First-principles data

At the r2SCAN level, ZrGeSb (P4/nmm, no. 129) shows a shear modulus of 79 GPa and a modulus of elasticity in tension of 189 GPa.
At the r2SCAN level, HgCd₂O₃ (R3̄m, no. 166) shows a net magnetic moment μ of 0.0 μB/atom.
According to r2SCAN, the (001) surface of Rh6AgGa5 (Cmmm) has a surface energy of 1.8 J/m².
At the HSE06 level, monoclinic wolframite ScNbO₄ shows a calculated direct band gap of 5.17 eV and a calculated band gap with SOC of 5.13 eV. As measured, it has a band gap of 4.8 eV (monoclinic wolframite-type, powder, UV-vis diffuse reflectance).
At the r2SCAN level, Mo₁₆Ru₄₈O (P3m1, no. 156) (spin-paired calculation) shows a volume per atom of 14 Å^3/atom.
At the r2SCAN level, Ta₂NbSe₂S₄ (Cm, no. 8) shows a density of 6.29 g cm⁻³, an energy relative to competing phases of 10 meV atom⁻¹, a cohesive energy of 5.48 eV/atom and a D(EF) of 0.17 per eV per atom.
According to r2SCAN+rVV10, a (110) slab of Cs₃TeF (Pm3̄m, no. 221) (remark: may be polar) has a surface energy of 0.7 J/m².
At the RPBE level, a (100) slab of PtSnTe (Pca2₁, no. 29) (slab: large) shows an OH adsorption energy using the revised PBE functional of Hammer, Hansen and Nørskov of -0.05 eV, an OOH adsorption energy using the revised PBE functional of Hammer, Hansen and Nørskov of 3.37 eV and an E_ads(OH) − E_ads(OOH) (RPBE) of -3.417 eV.
At the r2SCAN level, a (401) slab of Ba₃Cu₄Sb₄ (C2/m, no. 12) shows a surface energy of 0.6 J/m².
According to r2SCAN, Ag₈Cu₈Hg₈CrGe₇S₃₂ (I4̄, no. 82) has a density of 5.54 g cm⁻³ and a cohesive energy of 3.20 eV/atom.
According to derived from a search for surface states (r2SCAN), Be₂PN₃ (Cmc2₁, no. 36) has a semilocal Eg(surface)/Eg(bulk) of 94 %.
At the r2SCAN level, Na₆ZnO₄ (P6₃mc, no. 186) shows a density of 3.11 g cm⁻³, an energy relative to competing phases of -7 meV atom⁻¹ and a cohesive energy of 3.22 eV/atom.
According to r2SCAN, Ti4MnSb2 (I4/mcm) has a density of 6.08 g cm⁻³, an energy relative to competing phases of 24 meV atom⁻¹, a cohesive energy of 4.33 eV/atom and a D(EF) of 0.41 per eV per atom.
At the r2SCAN level, Nb₆AlSb (Pm3̄, no. 200) shows an E_form of -0.3 eV/atom.
At the r2SCAN+rVV10 level, Rb₆OBr₄ (R3̄c, no. 167) shows a net magnetic moment μ of 0.0 μB/atom.
At the the study of adsorption in HSE06+D4 (starting from r2SCAN's structures) level, a (001) slab of Hf₂CuSb₃ (P4̄m2, no. 115) shows a ΔE_ads of H (HSE06-D4) of -0.25 eV, a ΔE_ads of N (HSE06-D4) of -0.24 eV and a ΔE_H* − ΔE_N* at the HSE06-D4 level of -0.01 eV.
According to r2SCAN, Y₅Ir₂O₁₂ (C2/m, no. 12) has a density of 6.74 g cm⁻³, an energy relative to competing phases of 9 meV atom⁻¹ and a cohesive energy of 6.50 eV/atom.
According to HSEsol, In₁₀Si₂O₁₉ (Cmc2₁, no. 36) has a calculated VBM–CBM gap of 2.5 eV.
At the r2SCAN level, a (0001) slab of Ba₄O₃ (R3̄m, no. 166) (remark: on (0001), next to Ba) shows a dissociation barrier of adsorbed NH₃ (r2SCAN) of 0.66 eV, an energy of dissociatively adsorbed NH₃ with adjacent fragments, using the r²SCAN functional of -2.29 eV and a r2SCAN transition-state energy for NH₃ dissociation of -0.154 eV.
According to r2SCAN, the (110) surface of V2Mo13 (P-1) has a surface energy of 3.3 J/m².
At the r2SCAN level, RhPb2 (I4/mcm) shows a compression modulus of 92 GPa.
According to r2SCAN, RuO₂ (P4₂/mnm, no. 136) has a compression modulus of 264 GPa. Measurements on RuO2 (P42/mnm) find a bulk modulus of 270 GPa (rutile, isothermal).
At the r2SCAN level, a (010) slab of CaPdSn₂ (Cmcm, no. 63) shows a work function of 3.0 eV.
According to HSE06, BaZnO₂ (P3₁21, no. 152) has a calculated direct band gap of 4.00 eV, a density of 5.79 g cm⁻³ and an energy relative to competing phases of -16 meV atom⁻¹.